hexagonal rubidium arsenide (#194), Si_{As} center, on 1 of 6 sublattice sites by DFT-r2SCAN -> energy of substitution 2.9 eV
tetragonal ordered Ga₀.₅Al₀.₅P (#115), neutral Gaᵢ center, 32 atoms per supercell, pure elements as reference by DFT-PBE -> formation enthalpy 3.8 eV
Cu4TiS4 (I-42m), (001) surface, 21.4 Å film by DFT-PBE -> E_vac − E_VBM 5.6 eV
2H-tungsten disulfide, Ga_{W} center, 1-in-8 doping, with +4.5% equibiaxial strain parallel to (0001) by DFT-PBE (remark: doubtful) -> computed width of the largest electronic gap close to E_F 0.362 eV; vs lab value: undoped WS2 (2H, P63/mmc): band gap = 1.3 eV (indirect)
beta-Ga2O3 (C2/m), (100) surface, 6.0 Å film by PW91 (remark: doubtful: it includes the strain energy of another functional's geometry) -> specific surface energy 0.5 J/m²
B11 TiCu, neutral V_{Cu} center, in the titanium-rich limit, using a cell of 32 atoms by DFT (LDA) (remark: doubtful: it includes the strain energy of another functional's geometry) -> formation enthalpy 1.4 eV
(112̄0) hexagonal AlHfN₂F surface (#187), t_film = 11.6 Å by PBE0@PBE -> computed smallest valence-to-conduction band gap at the same k-point 2.447 eV
trigonal TaNbS₂Se₂ (#156), As_{S} center (next to 3 Nb), 5.56% As-doped by optB88-vdW -> density of states N(E) averaged over approximately E_F ± 0.4 eV 0.571 states/eV per atom
HfZrSe2Te2 (Pm) by DFT-PBEsol (remark: doubtful: the k-mesh, or the interpolation on it, may be too coarse) -> density of states N(E) averaged over approximately E_F ± 0.2 eV 0.224 states/eV per atom
cubic Ba₂ZrSnO₆ (#225), neutral V_{Zr} center, 40-atom supercell by DFT (LDA) (remark: doubtful: the moment doesn't fit the electron count, so bands are partly filled on this k-mesh) -> computed width of the largest electronic gap close to E_F 3.876 eV, computed gap between the highest occupied and lowest unoccupied levels 0.000 eV; vs lab value: undoped BaZr0.5Sn0.5O3 (alloy, Pm-3m): band gap = 4.2 eV (UV-vis diffuse reflectance at room temperature)
rhombohedral ordered GaTe₀.₅Se₀.₅ (#160), two-dimensional crystal, N = 4 layers by rSCAN (remark: doubtful) -> E_vac − E_CBM 3.8 eV
arsenic trisulfide, two-dimensional crystal by HSE06@PBE -> E_vac − E_VBM 6.2 eV